MoNiPdPt [P4mm] | HSE03 | mean density of states in a window of roughly ±0.4 eV centred on E_F 0.593 states/eV per atom
Pd2Au3CuSn6 [C2/m], (110) surface, 8.2 Å film | vdW-DF-C09 | work function φ 4.42 eV
Br6Tl2Zr [C2/m] | optB88-vdW | effective mass of electrons 1.48 mₑ
Al2Pd [Pnma], Ge on the Al site (10-fold site), 1 in 16 | r2SCAN | mean density of states in a window of roughly ±0.4 eV centred on E_F 0.225 states/eV per atom
(10-10) S3Sc2 surface [R-3c], 7.4 Å film | r2SCAN | CBM depth below vacuum 4.55 eV
Am4AsP3 [Pm-3m] | PBEsol | Poisson's ratio (Voigt–Reuss–Hill average) 0.244 | longitudinal wave speed c_L in a polycrystal 3.789 km s⁻¹ | v_t (polycrystal) 2.204 km s⁻¹ | elastic-constant Debye temperature T_D 256.3 K
(100) CaFeGe2Mn surface [I-4m2], 3.9 Å film | HSE06 (remark: doubtful: it includes the strain energy of another functional's geometry) | surface energy σ 1.11 J/m^2
(110) InP surface, 18.7 Å film | LDA | CBM depth below vacuum 4.58 eV [measured: electron affinity = 4.4 eV ((110) face, derived from the photoelectric threshold)]
STeZn2 [I-42d] | HSE06 | E_form -0.74 eV atom⁻¹
CGaTa2 MAX phase [P6_3/mmc], Mo on the Ta site, 1 in 16 | HSE06 | mean density of states in a window of roughly ±0.4 eV centred on E_F 0.285 states/eV per atom
kermesite (OS2Sb2), 2D slab, 1 layer | r2SCAN+D3(BJ) | mean nearest-neighbour distance 2.276 Å | out-of-plane distance between the outermost atoms 3.332 Å | cell length a 8.160 Å | length of lattice vector b 11.03 Å
(11-20) AsKLi2 surface [R-3m], 11.0 Å film | r2SCAN | ionization potential (IP) 3.73 eV
CoAg [P3m1], (11-20) surface, 6.7 Å film | PBEsol | mean density of states in a window of roughly ±0.2 eV centred on E_F 0.749 states/eV per atom | spin polarization ratio near the Fermi energy -60.64 % | highest spin moment of any atom 1.873 μ_B
MgCd3Ti4N8 [P1] | PBEsol (remark: doubtful: the cell and its end members may not have kept one structure) | energy of mixing ΔE_mix (reference states: CdTiN2 and MgTiN2, both in space group Pna21) 15.03 meV atom⁻¹
ClH2La [R-3m], 2D slab, 1 layer | r2SCAN+D4 | hole effective mass (harmonic mean over directions) 0.345 mₑ
Y2Cu7Al [P-4m2] | r2SCAN | cell length a 3.811 Å | unit-cell edge length c 10.96 Å
TiMo4S8Se2 [Cm], sheet, 1 layer | rVV10 | cleaving energy 0.48 J/m^2
full-Heusler Co2GaMn | BEEF-vdW | mean density of states in a window of roughly ±0.4 eV centred on E_F 0.801 states/eV per atom | spin polarization ratio near the Fermi energy 40.08 % | highest spin moment of any atom 2.796 μ_B [measured: ordered moment = 3 μB (L21, for Mn)]
SScZr [P4/nmm] | SG4 | mean density of states in a window of roughly ±0.2 eV centred on E_F 0.704 states/eV per atom
D022 Al3Ta, Pt on the Al site (site 2 of 2), 1 in 27 | r2SCAN (remark: doubtful) | substitution energy -0.86 eV
Mg2NSc6 [Fm-3m] | MACE-MPA-0 (machine-learned potential) | bulk modulus K 64 GPa
(110) AgPd2Sn surface [Fm-3m], 6.8 Å film | rev-vdW-DF2 | mean density of states in a window of roughly ±0.2 eV centred on E_F 0.487 states/eV per atom
GaGePt [F-43m] | HSE06 | mean density of states in a window of roughly ±0.4 eV centred on E_F 0.260 states/eV per atom
Al3InPSb3 [Pmm2], neutral Sb vacancy (site 2 of 3), 32-atom cell, from the pure elements | PBEsol+D3 (remark: doubtful: it includes the strain energy of another functional's geometry) | formation energy E_f 2.37 eV